Simulation summary

marcasite FeTe2 (Pnnm) by RPBE → E_f -0.09 eV/atom [measured: formation enthalpy -17.3 kcal/mol (ε, 298 K)]
orthorhombic yttrium trifluoride (Pnma) by LAK → E_f -4.58 eV/atom [measured: formation enthalpy -1718 kJ/mol (298.15 K, calorimetry)]
monoclinic Hg3Se2Br2 (C2/m) by rev-vdW-DF2 → E_f -0.33 eV/atom
sphalerite-type cuprous fluoride by DFT-PBEsol → E_f -0.70 eV/atom